First-principles data

Compound  Symmetry  System  Functional  Result  lab value
monoclinic ordered GeS0.5Te0.5  No. 8  -  DFT (PBE)  lattice constant a 7.470 Å; lattice constant b 4.030 Å; lattice constant c 6.891 Å; density 5.155 g/cm³; mean distance to the nearest neighbour 2.601 Å; β of the conventional cell 108.7 °  -
Hf4SeS3Te4  P3m1  -  PBE+D3(BJ)  lattice constant a 7.499 Å; lattice constant c 6.289 Å; density 7.588 g/cm³; mean distance to the nearest neighbour 2.657 Å; mean spacing of the layers 6.288 Å  -
monoclinic HfZrTaSe6  No. 8  -  PBE+D3(BJ)  lattice constant a 13.68 Å; lattice constant b 3.616 Å; lattice constant c 8.731 Å; density 7.422 g/cm³; mean distance to the nearest neighbour 2.627 Å; β of the conventional cell 106.7 °  -
Ga3AlSb4  R3m  -  DFT (PBEsol)  lattice constant a 4.335 Å; lattice constant c 42.39 Å  -
hexagonal MoVS4  No. 187  Nb_Mo, 1 in 4  PBE+D3(BJ)  lattice constant a 3.169 Å; lattice constant c 11.71 Å; mean distance from the doped site to its 6 nearest neighbours 2.431 Å; change in volume per atom 0.781 %  -
zirconium carbosulfide MAX phase  -  B_C, 1 in 8  DFT (PBEsol)  lattice constant a 3.398 Å; lattice constant c 12.13 Å; mean distance from the doped site to its 6 nearest neighbours 2.349 Å; change in volume per atom 0.743 %  -
monoclinic ordered GeS0.5Se1.5  No. 5  -  DFT (PBEsol)  lattice constant a 8.118 Å; lattice constant b 9.465 Å; lattice constant c 8.117 Å  -
monoclinic ordered W0.25Mo0.75O3  No. 6  P_O (site 4 of 12), 8.33% P  rVV10  lattice constant a 3.882 Å; lattice constant b 3.692 Å; lattice constant c 15.83 Å; mean distance from the doped site to its nearest neighbour 2.277 Å; change in volume per atom 10.02 %  -
alpha-cristobalite silica  -  Sb_Si, 25% Sb  DFT (r2SCAN)  lattice constant a 5.003 Å; lattice constant c 7.641 Å; mean distance from the doped site to its 4 nearest neighbours 1.971 Å; change in volume per atom 9.511 %  -
trigonal GaAlNAs  No. 156  Mg_Ga (3-fold site), 25% Mg  DFT (PBE)  lattice constant a 3.574 Å; lattice constant c 12.40 Å; mean distance from the doped site to its 3 nearest neighbours 2.102 Å; change in volume per atom 1.498 %  -
CuPt-ordered In0.5Ga0.5P  -  S_P (next to 1 P), 1 in 14  DFT (PBEsol)  lattice constant a 3.967 Å; lattice constant c 20.10 Å; mean distance from the doped site to its nearest neighbour 2.309 Å; change in volume per atom 0.263 %  -
delafossite PtCoO2  -  under -2.25% of biaxial strain in the (0001) plane (on the ordered crystal's own axes)  DFT (PBE)  lattice constant a 2.788 Å; lattice constant c 18.11 Å  unstrained PtCoO2 (delafossite, R-3m): a = 2.823, c = 17.808 Å (hexagonal setting, powder XRD)
trigonal ordered In0.5Al0.5P0.5As0.5  No. 156  -  DFT (PBE)  lattice constant a 4.108 Å; lattice constant c 6.807 Å  -
monoclinic TaW7N8  No. 6  -  DFT (r2SCAN)  lattice constant a 5.738 Å; lattice constant b 2.864 Å; lattice constant c 9.986 Å  -
PTaO2Se2  Pm  -  DFT (PBEsol)  lattice constant a 5.845 Å; lattice constant b 3.352 Å; lattice constant c 6.367 Å; density 5.729 g/cm³; mean distance to the nearest neighbour 2.085 Å; mean distance from P to its 6 nearest neighbours 2.527 Å  -
rhombohedral ordered GaP0.5As0.5  No. 160  -  DFT (PBEsol)  lattice constant a 3.922 Å; lattice constant c 38.45 Å  -